First-principles data

C22H28Cl6O9 (R3m) was studied in r²SCAN+rVV10, where its rate of change of the band gap with pressure equals -42.8 meV/GPa, its calculated volumetric deformation potential of the energy gap equals 0.62 eV, its calculated volume deformation potential of the minimum direct band gap equals 0.46 eV and its bulk modulus B equals 14.5 GPa.

Within r²SCAN+rVV10, C11H18O3S2 (C2) is found to have a rate of change of the band gap with pressure of -15.9 meV/GPa, a calculated volumetric deformation potential of the energy gap of 0.18 eV, a calculated volume deformation potential of the minimum direct band gap of 0.16 eV and a bulk modulus B of 11.2 GPa.

AsFS5 (P1) was studied in r²SCAN+rVV10, where its rate of change of the band gap with pressure equals -117 meV/GPa, its calculated volumetric deformation potential of the energy gap equals 1.79 eV, its calculated volume deformation potential of the minimum direct band gap equals 0.72 eV and its bulk modulus B equals 15.3 GPa.

O3-NaO2Sc was studied in DFT-r2SCAN, where its rate of change of the band gap with pressure equals 2.3 meV/GPa, its calculated volumetric deformation potential of the energy gap equals -0.25 eV, its calculated volume deformation potential of the minimum direct band gap equals -0.92 eV and its bulk modulus B equals 111 GPa.

HgK4P2 (R-3m) was studied in r²SCAN+rVV10, where its rate of change of the band gap with pressure equals 121 meV/GPa, its calculated volumetric deformation potential of the energy gap equals -2.33 eV, its calculated volume deformation potential of the minimum direct band gap equals -2.57 eV and its bulk modulus B equals 19.2 GPa.

Within DFT-r2SCAN, Rb2HPO4·2H2O (P21/c) is found to have a rate of change of the band gap with pressure of 196 meV/GPa, a calculated volumetric deformation potential of the energy gap of -5.44 eV, a calculated volume deformation potential of the minimum direct band gap of -5.72 eV and a bulk modulus B of 27.7 GPa.

CuS2Sb (C2/c) was studied in DFT-r2SCAN, where its rate of change of the band gap with pressure equals -40.8 meV/GPa, its calculated volumetric deformation potential of the energy gap equals 1.14 eV and its bulk modulus B equals 27.9 GPa. When CuS2Sb (Pnma) is measured, the bulk modulus is 49 GPa (single crystal, synchrotron single-crystal XRD in neon).

HfSe3 (P21/m) was studied in r²SCAN+rVV10, where its rate of change of the band gap with pressure equals -138 meV/GPa, its calculated volumetric deformation potential of the energy gap equals 4.85 eV, its calculated volume deformation potential of the minimum direct band gap equals 4.45 eV and its bulk modulus B equals 35.3 GPa.

Within r²SCAN+rVV10, C9H13N4NdO9 (P-1) (remark: 4f levels left out) is found to have a rate of change of the band gap with pressure of -40.9 meV/GPa, a calculated volumetric deformation potential of the energy gap of 1.22 eV, a calculated volume deformation potential of the minimum direct band gap of 0.99 eV and a bulk modulus B of 29.8 GPa.

Cl3Cs3O8S2Sn2 (C2/m) was studied in DFT-r2SCAN, where its rate of change of the band gap with pressure equals -79.6 meV/GPa, its calculated volumetric deformation potential of the energy gap equals 1.49 eV, its calculated volume deformation potential of the minimum direct band gap equals 1.49 eV and its bulk modulus B equals 18.8 GPa.

Al2O12Se3 (R-3) was studied in DFT-r2SCAN, where its rate of change of the band gap with pressure equals 59.5 meV/GPa, its calculated volumetric deformation potential of the energy gap equals -3.62 eV, its calculated volume deformation potential of the minimum direct band gap equals -3.78 eV and its bulk modulus B equals 60.9 GPa.

BaF6Zn2 (P-31m) was studied in DFT-r2SCAN, where its rate of change of the band gap with pressure equals 31.8 meV/GPa, its calculated volumetric deformation potential of the energy gap equals -2.10 eV, its calculated volume deformation potential of the minimum direct band gap equals -2.35 eV and its bulk modulus B equals 65.9 GPa.

O5V2 (Pnma) was studied in r²SCAN+rVV10, where its rate of change of the band gap with pressure equals -6.9 meV/GPa, its calculated volumetric deformation potential of the energy gap equals 0.15 eV, its calculated volume deformation potential of the minimum direct band gap equals -0.26 eV and its bulk modulus B equals 21.9 GPa. In experiments on O5V2 (Pmmn), the bulk modulus is 50 GPa.

Bi2CaS4 (R-3m) was studied in r²SCAN+rVV10, where its rate of change of the band gap with pressure equals -123 meV/GPa, its calculated volumetric deformation potential of the energy gap equals 4.37 eV, its calculated volume deformation potential of the minimum direct band gap equals 4.37 eV and its bulk modulus B equals 35.5 GPa.

Within r²SCAN+U, MgMnO3 (R-3) is found to have a rate of change of the band gap with pressure of 20.7 meV/GPa, a calculated volumetric deformation potential of the energy gap of -3.74 eV, a calculated volume deformation potential of the minimum direct band gap of -3.93 eV, a logarithmic volume derivative of the magnetic moment of 0.41 and a bulk modulus B of 181 GPa.

Within DFT-r2SCAN, NO6Ta3 (Cm) is found to have a rate of change of the band gap with pressure of 9.3 meV/GPa, a calculated volumetric deformation potential of the energy gap of -1.99 eV, a calculated volume deformation potential of the minimum direct band gap of -2.36 eV and a bulk modulus B of 215 GPa.

O9Pb2V3 (P1) was studied in r²SCAN+U, where its rate of change of the band gap with pressure equals -47.9 meV/GPa, its calculated volumetric deformation potential of the energy gap equals 2.78 eV, its calculated volume deformation potential of the minimum direct band gap equals 2.77 eV, its logarithmic volume derivative of the magnetic moment equals 0.27 and its bulk modulus B equals 58.0 GPa.

Within DFT-r2SCAN, BaLa2O7Ru (P21/c) is found to have a rate of change of the band gap with pressure of -0.2 meV/GPa, a calculated volumetric deformation potential of the energy gap of 0.02 eV, a calculated volume deformation potential of the minimum direct band gap of 0.14 eV, a logarithmic volume derivative of the magnetic moment of 0.13 and a bulk modulus B of 97.3 GPa.

BiCuP2Se6 (P-31c) was studied in r²SCAN+rVV10, where its rate of change of the band gap with pressure equals -16.3 meV/GPa, its calculated volumetric deformation potential of the energy gap equals 0.40 eV, its calculated volume deformation potential of the minimum direct band gap equals 0.66 eV and its bulk modulus B equals 24.5 GPa.

Within DFT-r2SCAN, Y3FeAlS7 (P63) is found to have a rate of change of the band gap with pressure of -17.6 meV/GPa, a calculated volumetric deformation potential of the energy gap of 1.16 eV, a calculated volume deformation potential of the minimum direct band gap of 0.37 eV, a logarithmic volume derivative of the magnetic moment of 0.16 and a bulk modulus B of 66.0 GPa.

S2ScTl (P63/mmc) was studied in DFT-r2SCAN, where its rate of change of the band gap with pressure equals -9.0 meV/GPa, its calculated volumetric deformation potential of the energy gap equals 0.50 eV, its calculated volume deformation potential of the minimum direct band gap equals 1.78 eV and its bulk modulus B equals 55.5 GPa.

Tl2(C2H2O4)(C2O4) (P21/c) was studied in r²SCAN+rVV10, where its rate of change of the band gap with pressure equals -42.3 meV/GPa, its calculated volumetric deformation potential of the energy gap equals 1.17 eV, its calculated volume deformation potential of the minimum direct band gap equals 0.75 eV and its bulk modulus B equals 27.6 GPa.

Within r²SCAN+rVV10, Ag2Ba2Te3 (C2/m) is found to have a rate of change of the band gap with pressure of -52.5 meV/GPa, a calculated volumetric deformation potential of the energy gap of 1.99 eV, a calculated volume deformation potential of the minimum direct band gap of 1.52 eV and a bulk modulus B of 37.8 GPa.

Within r²SCAN+rVV10, N2PtSe2 (C2/m) is found to have a rate of change of the band gap with pressure of -44.3 meV/GPa, a calculated volumetric deformation potential of the energy gap of 0.58 eV, a calculated volume deformation potential of the minimum direct band gap of -0.05 eV and a bulk modulus B of 13.0 GPa.